First-principles data

According to DFT-r2SCAN, trigonal Ca3ScTi2O9 (P-3m1) has a V/N of 12 Å³ per atom. According to DFT-HSE06, orthorhombic Ra2PdO3 (Immm) has a V/N of 19 Å³ per atom. At the r2SCAN+SOC level, PdCuZnAl (F-43m) shows a V/N of 13 Å³ per atom. According to DFT-r2SCAN, rhombohedral Ta2Co3Au2 (R-3m) has a V/N of 15 Å³ per atom. At the DFT-PBEsol level, triclinic Sn5Si6Ge (P1) shows a V/N of 23 Å³ per atom. According to SevenNet-l3i5 (machine-learned potential), Zr2NiGeSi (C2/m) has a V/N of 17 Å³ per atom. According to SevenNet-0 (machine-learned potential), rhombohedral LuY2Fe9 (R-3m) has a V/N of 15 Å³ per atom. According to DFT-PBEsol, Li2HgBr4 (I-4) has a V/N of 28 Å³ per atom. At the PET-OMat-S+D3(BJ) (machine-learned potential) level, triclinic V2SeS3N6Cl4 (P1) shows a V/N of 19 Å³ per atom. According to DFT-PBEsol, monoclinic Ag2Ga2SeTe3 (C2) has a V/N of 28 Å³ per atom. According to DFT-PBEsol, cubic HfIr2Zn (Fm-3m) has a V/N of 15 Å³ per atom. At the SevenNet-l3i5 (machine-learned potential) level, monoclinic ZrO2 shows a V/N of 12 Å³ per atom. In the lab, it shows a volume of 11.72 Å³/atom (diffraction). According to SCAN, WGe2 (P6222) has a V/N of 15 Å³ per atom. According to DFT-r2SCAN, Y2Hf3TiRh6 (I4mm) has a V/N of 18 Å³ per atom. At the DFT-HSE06 level, monoclinic AuSbTe (C2/c) shows a V/N of 28 Å³ per atom. According to r2SCAN+D3(BJ), monoclinic PdPtIn2F12 (C2/m) has a V/N of 14 Å³ per atom.